First-principles data

1. Pb2Si5C5Sn2 in R3m, on the lattice of Ge2Si5C5Sn2: r2SCAN mean nearest-neighbor separation 2.004 Å, ⟨d⟩ from the Pb site to its 4 NNs 2.496 Å
2. Ba2ZnO3 in P-3m1: PBEsol (remark: without LO-TO splitting) maximum zone-center phonon frequency (no LO-TO splitting) 428 cm^-1
3. SnSc3N2 in P63/mmc, at a pressure of 6 GPa: MS0 density of states N(E) averaged over approximately EF ± 0.4 eV 0.229 states/eV per atom
4. NiLa2Sb in Pnma: PET-OMat-S (machine-learned potential) (remark: without LO-TO splitting) maximum zone-center phonon frequency (no LO-TO splitting) 172 cm^-1
5. CuCo5Ag2 in Cmmm: PBEsol Voigt–Reuss–Hill shear modulus 64.47 GPa, Young's modulus E in the Hill approximation 173.3 GPa, ν_VRH 0.344, isotropic aggregate VP 5.252 km s⁻¹, transverse sound velocity vt of the polycrystalline aggregate 2.563 km s⁻¹, θD from the mean sound velocity 373.0 K
6. Ga5Mn2 in P4/mbm, (110) in-plane biaxial strain of +2.4%: PBEsol net magnetic moment μ 0.61 μB per atom [lab value: unstrained Ga5Mn2 (P4/mbm): saturation moment per atom 0.3871 μB (magnetisation measurement)]
7. Ru2Co3Si10 in R-3m, at 2.5 GPa: LAK density of states N(E) averaged over approximately EF ± 0.4 eV 0.313 states/eV per atom
8. Au2U in Cmcm: WC net magnetic moment μ 0.87 μB per atom
9. SnIn5Sb2AsTe in P1, (001) in-plane biaxial strain of +3%: AM05 calculated electronic band gap 0.00 eV
10. Cd3SnS2Se2 in Pmm2: MS2 (remark: doubtful: it includes the strain energy of another functional's geometry) E_form -0.47 eV per atom
11. ScCeSi in I4/mmm: LDA net magnetic moment μ 0.23 μB per atom
12. V2Hf2C3 in C2/m: MACE-MPA-0 (machine-learned potential) Voigt–Reuss–Hill shear modulus 131.3 GPa, Young's modulus E in the Hill approximation 325.2 GPa, ν_VRH 0.239, isotropic aggregate VP 6.302 km s⁻¹, transverse sound velocity vt of the polycrystalline aggregate 3.692 km s⁻¹, θD from the mean sound velocity 529.6 K
13. C11H7AuIN in P-1: HSE03 calculated minimum direct band gap 3.252 eV
14. C18H4Cl4As4S4 in P-1: LDA calculated electronic band gap 0.71 eV
15. Ni5Fe2Nb in I4/mmm, fixed CrFe2Ni5 cell: PBEsol net magnetic moment μ 0.76 μB per atom
16. Co6NiGe in P-6m2, (0001) in-plane biaxial strain of -0.75%: PBEsol lattice parameter along the a axis 4.922 Å, unit cell dimension c 4.032 Å, theoretical density 9.518 g/cc, mean nearest-neighbor separation 2.446 Å, minimum first-shell distance around Co 2.434 Å, distance from Co to its farthest first-shell neighbor 2.489 Å
17. Zr3O in P6322: PBEsol density of states N(E) averaged over approximately EF ± 0.2 eV 0.717 states/eV per atom, Voigt–Reuss–Hill shear modulus 63.64 GPa, Young's modulus E in the Hill approximation 166.3 GPa, elastic constant C11 213.8 GPa, elastic constant C12 116.8 GPa, elastic constant C13 96.97 GPa
18. PdGe2 in Cmce, +1.5% uniaxial strain along [001]: r2SCAN cell volume per atom 17.5 A^3/atom
19. AlCu4Ti5 in P4/mmm, fixed Ti5Ru4Al cell: BLYP net magnetic moment μ 0.26 μB per atom
20. CoPt7 in I4/mmm, +0.8% biaxial strain in the (001) plane: PBEsol lattice strain Δd/d0 of the (001) planes -0.945 %
21. silicon in C2/m, (010) in-plane biaxial strain of +1.2%: GFN1-xTB (tight binding) CBM effective mass 0.47 m0 [lab value: unstrained Si (Fd-3m): electron mass 0.26 mₑ (a conductivity mass)]
22. AgSe in I4/m: PET-OMAD-S (machine-learned potential) cell volume per atom 23.5 A^3/atom
23. Sn3Rh7 in C2/m, uniaxial strain ∥ [010]: +3%: PBEsol density of states N(E) averaged over approximately EF ± 0.2 eV 0.749 states/eV per atom, total energy per atom referenced to zero strain 6.769 meV/atom, uniaxial stress σ (positive in tension) 4.341 GPa
24. LiTi in P4/nmm: WC (remark: doubtful: it includes the strain energy of another functional's geometry) E_form 0.11 eV per atom